{"formula": "HfSiS₄", "sg": "I4₁/amd", "xc": "MACE-MPA-0 (machine-learned potential)", "remark": "without LO-TO splitting", "highest zone-center phonon frequency [cm⁻¹]": 521}
{"formula": "YAlN₂", "sg": "P3m1", "xc": "PET-OMat-S (machine-learned potential)", "remark": "without LO-TO splitting", "highest zone-center phonon frequency [cm⁻¹]": 690}
{"formula": "cubic LiI", "case": "+2% uniaxial strain along [001], other dimensions held", "lab value": "LiI (Fm-3m): highest zone-centre phonon = 144 cm⁻¹ (film, far-infrared transmission)", "xc": "DFT (PBE)", "remark": "without LO-TO splitting", "highest zone-center phonon frequency [cm⁻¹]": 109}
{"formula": "CaMg2As2", "sg": "P-3m1", "case": "at 3 GPa", "xc": "DFT (PBEsol)", "remark": "without LO-TO splitting", "highest zone-center phonon frequency [cm⁻¹]": 296}
{"formula": "AlBAs2", "sg": "P3m1", "xc": "DFT (PBEsol)", "remark": "without LO-TO splitting", "highest zone-center phonon frequency [cm⁻¹]": 623}
{"formula": "VWSi₄", "sg": "Cmmm", "xc": "DFT (PBEsol)", "remark": "without LO-TO splitting", "highest zone-center phonon frequency [cm⁻¹]": 434}
{"formula": "B1 LiCl", "lab value": "LiCl (Fm-3m): highest zone-centre phonon = 201 cm⁻¹ (film, far-infrared transmission)", "xc": "DFT (PBEsol)", "remark": "without LO-TO splitting", "highest zone-center phonon frequency [cm⁻¹]": 221}
{"formula": "Cd₂PbS₃", "sg": "I4̄m2", "xc": "DFT (PBEsol)", "remark": "without LO-TO splitting", "highest zone-center phonon frequency [cm⁻¹]": 271}
{"formula": "RuAl", "sg": "P6₃/mmc", "xc": "DFT (PBEsol)", "remark": "without LO-TO splitting", "highest zone-center phonon frequency [cm⁻¹]": 371}
{"formula": "KLiSe", "sg": "P4/nmm", "xc": "DFT (PBEsol)", "remark": "without LO-TO splitting", "highest zone-center phonon frequency [cm⁻¹]": 375}
{"formula": "Al₂NP", "sg": "P3m1", "xc": "DFT (PBEsol)", "remark": "without LO-TO splitting", "highest zone-center phonon frequency [cm⁻¹]": 643}
{"formula": "perovskite BaSnO₃", "case": "at 5 GPa", "lab value": "BaSnO3 (cubic perovskite, Pm-3m): highest zone-centre phonon = 723 cm⁻¹ (single crystal, LO3 mode, flux-grown, far-IR spectroscopy)", "xc": "PET-OMAD-S (machine-learned potential)", "remark": "without LO-TO splitting", "highest zone-center phonon frequency [cm⁻¹]": 653}